{"formula": "monoclinic KBiO₂", "sg": "C2/c", "case": "+1% biaxial strain in the (010) plane", "xc": "DFT-PBEsol", "remark": "without LO-TO splitting", "highest phonon wavenumber at q = 0 (without LO–TO splitting) [cm⁻¹]": 510}
{"formula": "Mg2Zn3Te5", "sg": "I-4m2", "xc": "PET-OMAD-S (machine-learned potential)", "volume [Å^3/atom]": 30.1}
{"formula": "trigonal MgZn₅O₆", "sg": "P3̄m1", "case": "at 3 GPa", "xc": "mBEEF", "volume [Å^3/atom]": 9.7}
{"formula": "tetragonal YZrZnCd", "sg": "I4/mmm", "xc": "DFT-PBEsol", "wavenumber of the lowest-lying optical phonon at the Brillouin zone centre (negative if imaginary) [cm⁻¹]": 60.06}
{"formula": "Pb3O4", "sg": "P21/c", "xc": "rVV10", "volume [Å^3/atom]": 19.0, "measured": "Pb3O4 (Pbam): volume 18.19 Å³/atom (180 K, diffraction)"}
{"formula": "monoclinic Zn₄SSeTe₂", "sg": "Cm", "case": "-1.5% uniaxial strain along [010]", "xc": "Stillinger-Weber (force field)", "strain energy E_s [meV atom⁻¹]": 2.015, "uniaxial stress (tension positive) [GPa]": -1.761}
{"formula": "orthorhombic NiAg₅", "sg": "Cmmm", "case": "+0.75% biaxial strain in the (001) plane", "xc": "DFT (r2SCAN)", "volume [Å^3/atom]": 16.2}
{"formula": "cubic La₄NiPt₃Bi₄", "sg": "P4̄3m", "xc": "MACE-MPA-0 (machine-learned potential)", "ΔE_f [eV/atom]": -0.96}
{"formula": "tetragonal Pt₄Sn", "sg": "I4/m", "xc": "DFT (r2SCAN)", "electronic density of states near the Fermi level (within about 0.2 eV) [states/eV per atom]": 0.683}
{"formula": "monoclinic In₃AlN₂As₂", "sg": "Cm", "case": "on the lattice of Ga3AlN2As2", "xc": "DFT (LDA)", "electronic density of states near the Fermi level (within about 0.2 eV) [states/eV per atom]": 0.278}
{"formula": "HfIrCu", "sg": "Cmcm", "case": "+1.6% biaxial strain in the (010) plane", "xc": "DFT (r2SCAN)", "remark": "without LO-TO splitting", "highest phonon wavenumber at q = 0 (without LO–TO splitting) [cm⁻¹]": 215}
{"formula": "trigonal Sn₃SSe₃Te₂", "sg": "P3m1", "xc": "rVV10", "wavenumber of the lowest-lying optical phonon at the Brillouin zone centre (negative if imaginary) [cm⁻¹]": 18.89}